{"formula": "Tm3Fe3Bi4", "sg": "Fdd2", "xc": "DFT-PBE", "cell length a [Å]": 13.78, "cell parameter along the b axis [Å]": 13.94, "cell length c [Å]": 9.816}
{"formula": "PtCo", "sg": "No. 221", "xc": "SCAN", "N(E) within ~0.2 eV of E_F [states/eV per atom]": 0.709, "Fermi-surface average of v_F [10⁵ m/s]": 4.931, "spin polarisation of the electronic states near the Fermi level [%]": -75.70, "largest single-site spin moment (m_max) [μ_B]": 2.159, "observed": "PtCo (P4/mmm): ordered moment 1.7 μB (for Co, on a powder)"}
{"formula": "ordered Hf0.5Ti0.5O2", "sg": "No. 113", "case": "(110)-plane biaxial strain: -2.4%, cell clamped out of plane", "xc": "DFT-PBE", "theoretical lowest direct bandgap [eV]": 2.554}
{"formula": "Hf2TeSeS2", "case": "sheet, +1.5% biaxial strain in its plane", "xc": "DFT (LDA)", "theoretical band gap [eV]": 0.68}